Calculated properties

| compound | space group | case | theory | remark | result | lab value |
|---|---|---|---|---|---|---|
| Ni4GeSi3 | Pm | - | GGA-PBEsol | - | density of states within about 0.2 eV of the Fermi level 0.271 states/eV per atom | - |
| SnSiO4 | Cc | -0.5% axial strain in the [100] direction | GGA-PBE | - | volume 21.5 Å³/atom | - |
| Al3Cu | P4/mmm | - | r2SCAN meta-GGA | - | volume 14.6 Å³/atom | - |
| SnAu5 | R32 | - | GGA-PBE | - | volume 19.0 Å³/atom | volume = 17.88 Å³/atom (diffraction) |
| ScB2N3 | Cmc21 | - | SevenNet-l3i5 (machine-learned potential) | - | formation energy -1.06 eV/atom | - |
| cubic TaBiBa2O6 | Fm-3m | +2% axial strain in the [001] direction | GGA-PBE | - | energy relative to the unstrained cell 3.933 meV/atom; uniaxial stress, positive in tension 3.961 GPa | - |
| HfSe2 | P63/mmc | - | PBE+D3(BJ) | doubtful | density of states within about 0.2 eV of the Fermi level 0.158 states/eV per atom | - |
| W2Te3S | - | 2D sheet, strained +1.5% along both in-plane axes | GGA-PBEsol | - | mean distance to the nearest neighbour 2.560 Å; height between the outermost atoms 3.715 Å; shortest distance from W to its first shell of neighbours 2.401 Å; longest distance from W to its first shell of neighbours 2.735 Å | - |
| Pb5C4Ge | P3m1 | - | rVV10 | - | computed band gap 0.00 eV | - |
| Ta2Co2Li2O9 | P-3c1 | - | PBE+U | - | formation energy -2.42 eV/atom | - |
| ZnHgSe2 | P3m1 | - | HSE06 hybrid DFT | - | computed smallest direct gap 0.365 eV | - |
| Sn2GeS3 | P-3m1 | - | GGA-PBE | - | density 4.845 g/cm³; mean distance to the nearest neighbour 2.831 Å; lattice constant a 4.029 Å; lattice constant c 9.902 Å; mean distance from the S site to its 6 nearest neighbours 2.854 Å | - |
| W2Ta5C7 | R-3m | -1% axial strain in the [1-100] direction | PET-OMat-S (machine-learned potential) | - | energy relative to the unstrained cell 1.225 meV/atom; uniaxial stress, positive in tension -3.791 GPa | - |
| cubic ZrBaO3 | Pm-3m | - | r2SCAN meta-GGA | - | mean electron effective mass 0.51 m_e | - |
| KBaPbNbO6 | F-43m | - | GGA-PBEsol | - | mean electronic relative permittivity 5.719; long-wavelength refractive index (mean over directions) 2.392; birefringence (extraordinary less ordinary index) 0.000 | - |
| Bi3Eu | P4/mmm | biaxially strained by -0.75% in the (001) plane | r2SCAN meta-GGA | - | density of states within about 0.4 eV of the Fermi level 0.875 states/eV per atom; largest spin moment on one atom 6.884 μB | - |